DFT results

We ran r²SCAN on Zr2ZnAl (#139) and found that its unit cell dimension a is 4.335 angstrom, its lattice constant c is 8.001 angstrom, its ρ is 6.069 g cm⁻³ and its average nearest-neighbour interatomic distance is 2.950 angstrom.
We ran r²SCAN on Al3AsSb2 (#119) (-1.5% [001] uniaxial strain) and found that its unit cell dimension a is 4.277 angstrom, its lattice constant c is 17.75 angstrom, its ρ is 4.084 g cm⁻³, its average nearest-neighbour interatomic distance is 2.580 angstrom, its distance from antimony to the closest atom in its first coordination shell is 2.645 angstrom and its maximum first-shell bond length around antimony is 2.646 angstrom.
We ran HSE on K2Mg2Si2O7 (#162) (external pressure of 4.5 GPa) and found that its unit cell dimension a is 5.027 angstrom, its lattice constant c is 6.524 angstrom, its ρ is 3.430 g cm⁻³, its average nearest-neighbour interatomic distance is 1.865 angstrom, its distance from potassium to the closest atom in its first coordination shell is 2.707 angstrom and its maximum first-shell bond length around potassium is 3.355 angstrom.
We ran r²SCAN on MoN (P63/mmc) (at 3 GPa) and found that its unit cell dimension a is 2.838 angstrom, its lattice constant c is 11.37 angstrom, its ρ is 9.214 g cm⁻³, its average nearest-neighbour interatomic distance is 2.151 angstrom, its distance from nitrogen to the closest atom in its first coordination shell is 2.133 angstrom and its maximum first-shell bond length around nitrogen is 2.205 angstrom. Measurements on MoN (hexagonal) at ambient pressure find a density of 9.18 g/cm³ (theoretical density).
When CsAsH2 (Cm) is calculated with GGA-PBEsol, the unit cell dimension a is 6.939 angstrom, the cell length b is 6.339 angstrom, the lattice constant c is 4.246 angstrom, the ρ is 3.732 g cm⁻³, the average nearest-neighbour interatomic distance is 1.955 angstrom and the interaxial angle β in the conventional cell is 91.01 deg.
When Zn2Ga3AlO8 (#166) (-1.5% (0001) biaxial strain) is calculated with r²SCAN, the unit cell dimension a is 5.774 angstrom, the lattice constant c is 14.38 angstrom, the ρ is 5.937 g cm⁻³, the average nearest-neighbour interatomic distance is 1.936 angstrom, the distance from zinc to the closest atom in its first coordination shell is 1.947 angstrom and the maximum first-shell bond length around zinc is 1.954 angstrom.
When YRhPb (P4/nmm) is calculated with r²SCAN, the unit cell dimension a is 4.467 angstrom, the lattice constant c is 6.978 angstrom, the ρ is 9.516 g cm⁻³, the average nearest-neighbour interatomic distance is 2.878 angstrom and the average distance d_avg from Pb to the 4 nearest atoms is 2.844 angstrom.
We ran r²SCAN on Mg2OS (Pmmn) (+0.8% biaxial strain in the (001) plane) and found that its unit cell dimension a is 3.547 angstrom, its cell length b is 4.018 angstrom, its lattice constant c is 7.817 angstrom, its ρ is 2.882 g cm⁻³, its average nearest-neighbour interatomic distance is 2.148 angstrom and its distance from sulfur to the closest atom in its first coordination shell is 2.528 angstrom.
We ran r²SCAN on ordered Sn0.1Ge0.9 (#44) and found that its unit cell dimension a is 4.076 angstrom, its cell length b is 20.39 angstrom, its lattice constant c is 5.767 angstrom, its ρ is 5.350 g cm⁻³, its average nearest-neighbour interatomic distance is 2.474 angstrom and its average distance d_avg from Ge to the 4 nearest atoms is 2.486 angstrom.
We ran r²SCAN on Ca3Zn2P4 (C2/m) and found that its unit cell dimension a is 15.06 angstrom, its cell length b is 4.047 angstrom, its lattice constant c is 6.513 angstrom, its ρ is 3.406 g cm⁻³, its average nearest-neighbour interatomic distance is 2.557 angstrom and its interaxial angle β in the conventional cell is 113.0 deg.
We ran HSE on InAlPSb (#17) and found that its unit cell dimension a is 6.015 angstrom, its cell length b is 6.023 angstrom, its lattice constant c is 6.000 angstrom, its ρ is 4.500 g cm⁻³, its average nearest-neighbour interatomic distance is 2.528 angstrom and its average distance d_avg from In to the 4 nearest atoms is 2.679 angstrom.
When 2H delafossite AgAlO2 (+0.75% (11-20) biaxial strain) is calculated with r²SCAN, the unit cell dimension a is 2.894 angstrom, the lattice constant c is 12.35 angstrom, the ρ is 6.221 g cm⁻³, the average nearest-neighbour interatomic distance is 1.971 angstrom, the distance from aluminum to the closest atom in its first coordination shell is 1.919 angstrom and the maximum first-shell bond length around aluminum is 1.932 angstrom. Experimentally, unstrained AgAlO2 (P63/mmc) has a = 2.896, c = 12.219 Å (structure determination).